Simulation summary

* monoclinic Al<sub>3</sub>ZnMg<sub>2</sub>Sb<sub>3</sub>Te<sub>3</sub> (space group #8): DD-RSH-CAM computed E<sub>g</sub> 2.2 eV
* (110)-oriented tetragonal RuTa<sub>4</sub> surface (space group #87), slab thickness = 5.1 Å: rev-vdW-DF2 computed E<sub>g</sub> 0.0 eV
* CaGe<sub>3</sub>, (101)-oriented film, thickness ~13 Å, Si replacing the outermost Ge atoms: HSE12s computed E<sub>g</sub> 0.0 eV
* (10-10)-oriented hexagonal CoW surface (space group #194), slab thickness = 12.4 Å: HSE06 hybrid DFT computed E<sub>g</sub> 0.0 eV
* (10-10)-oriented hexagonal Hg<sub>2</sub>U surface (space group #191), slab thickness = 13.2 Å: HSE06 hybrid DFT computed E<sub>g</sub> 0.0 eV
* KNaCd2Sb2 (space group P-3m1): r²SCAN+rVV10 computed E<sub>g</sub> 0.2 eV
* Pd2AuCu2, (001) film, about 9 Å thick ({110} on the underlying tetragonal axes): r2SCAN meta-GGA computed E<sub>g</sub> 0.0 eV
* (010)-oriented monoclinic Ga<sub>2</sub>Rh<sub>4</sub>La<sub>3</sub> surface (space group #12), slab thickness = 8.4 Å: HSEsol computed E<sub>g</sub> 0.0 eV
* hexagonal Al<sub>2</sub>AuAgO<sub>4</sub> (space group #187): HSE12s computed E<sub>g</sub> 1.6 eV
* (100)-oriented orthorhombic BiIrS surface (space group #29), slab thickness = 6.1 Å: HISS+SOC computed E<sub>g</sub> 0.8 eV
* orthorhombic LuYCaO<sub>4</sub> (space group #36): HSE06 hybrid DFT computed E<sub>g</sub> 4.7 eV
* (110)-oriented tetragonal Al<sub>5</sub>AgNi<sub>4</sub> surface (space group #123), slab thickness = 8.1 Å: HSE06 hybrid DFT computed E<sub>g</sub> 0.0 eV
* PtSbSe (space group P3m1), (11-20) surface, 11.7 Å film: r2SCAN meta-GGA computed E<sub>g</sub> 0.0 eV
* (110)-oriented monoclinic Ga<sub>2</sub>MgGeO<sub>6</sub> surface (space group #15), slab thickness = 12.9 Å: HSEsol computed E<sub>g</sub> 4.0 eV
* rhombohedral SnInAlMgO<sub>6</sub> (space group #146): DFT-LDA computed E<sub>g</sub> 2.8 eV
* (11-20)-oriented rhombohedral cadmium metastannate surface (space group #161), slab thickness = 11.1 Å: HSE06 hybrid DFT computed E<sub>g</sub> 2.2 eV [measured: bulk CdSnO3 (Pnma): optical gap 3.0 eV (at an unstated temperature)]
* (001)-oriented monoclinic WCa<sub>2</sub>O<sub>5</sub> surface (space group #5), slab thickness = 16.1 Å: DFT (PBEsol) computed E<sub>g</sub> 3.3 eV
* Sc4Au3Sn (space group R-3m), (10-10) surface, 4.2 Å film: HSE06 hybrid DFT computed E<sub>g</sub> 0.0 eV
* (100)-oriented tetragonal Ga<sub>5</sub>As<sub>2</sub>Sb<sub>3</sub> surface (space group #119), slab thickness = 4.2 Å: HSEsol computed E<sub>g</sub> 1.4 eV
* (0001)-oriented hexagonal Ru<sub>3</sub>V surface (space group #194), slab thickness = 4.2 Å: HSE06 hybrid DFT computed E<sub>g</sub> 0.0 eV
* tetragonal RuLa<sub>5</sub>Te<sub>4</sub> (space group #87): vdW-DF3-opt2 computed E<sub>g</sub> 0.0 eV
* (010)-oriented orthorhombic CrV<sub>11</sub> surface (space group #65), slab thickness = 18.8 Å: HSEsol computed E<sub>g</sub> 0.0 eV
* (010)-oriented orthorhombic Sn<sub>2</sub>PbTe<sub>3</sub> surface (space group #71), slab thickness = 12.7 Å: DFT (PBEsol) computed E<sub>g</sub> 0.5 eV
* orthorhombic NiCuAg<sub>6</sub>La<sub>4</sub> (space group #42): OFR2 computed E<sub>g</sub> 0.0 eV